At the r2SCAN meta-GGA level, B19 MoRh in Pmma (+2.4% [010] uniaxial strain) shows a computed VBM–CBM gap of 0.00 eV. In the lab, unstrained MoRh (phase not stated) shows a band gap of 0 eV (a metal, no gap).
According to MACE-MPA-0 (machine-learned potential), In2N4ScY in R3m has an elastic stiffness coefficient c44 of 78.80 GPa, a Poisson's ratio (Hill) of 0.258, a longitudinal sound speed in the polycrystalline material of 6.566 km s⁻¹, a polycrystalline shear wave velocity of 3.749 km s⁻¹ and a Debye temperature from elastic wave velocities of 525.1 K.
At the PET-MAD-S 1.6 (machine-learned potential) level, ILuMoO4 in C2/m shows a V/N of 18.8 Å^3/atom.
At the mBEEF level, Ti4ZnSiC2 in P-6m2 (remark: doubtful: it includes the strain energy of another functional's geometry) shows an E_form of -0.72 eV atom⁻¹.
According to r2SCAN meta-GGA, stannite Cu2ZnGeSe4 in I-42m (-1% biaxial strain in the (001) plane) (remark: doubtful: the gap is so narrow that the bands may be crossed or inverted) has a computed smallest direct gap of 0.115 eV. In the lab, unstrained Cu2ZnGeSe4 (I-4) shows a band gap of 1.38 eV (powder, diffuse reflectance).
According to vdW-DF2, ordered ZnSe0.5Te0.5 in P4/mmm (remark: without LO-TO splitting) has a highest optical phonon frequency at Γ of 139 cm^-1.
At the DFT-LDA level, CaNbO3 in R-3c shows an E_form of -3.18 eV atom⁻¹.
According to TM, Cu2O2Sr in I4_1/amd (+2% [001] uniaxial strain) has a V/N of 14.4 Å^3/atom.
At the HISS level, GaIr2LaTi in I-4m2 shows a density of states within about 0.2 eV of the Fermi energy of 0.461 states/eV per atom.
According to DFT (PBEsol), AlO3Sc in R32 (remark: doubtful) has a hole effective mass mh* harmonically averaged over directions of 1.760 m_0.
According to DFT (PBEsol), HfTaGe in P4/nmm has a density of states within about 0.4 eV of the Fermi energy of 0.382 states/eV per atom.
According to r2SCAN meta-GGA, TlPF4 in C2 has a lowest ω_opt(Γ) (< 0 if imaginary) of 46.87 cm^-1, a mean clamped-ion dielectric constant of 2.554 and a static refractive index n(0) averaged over directions of 1.598.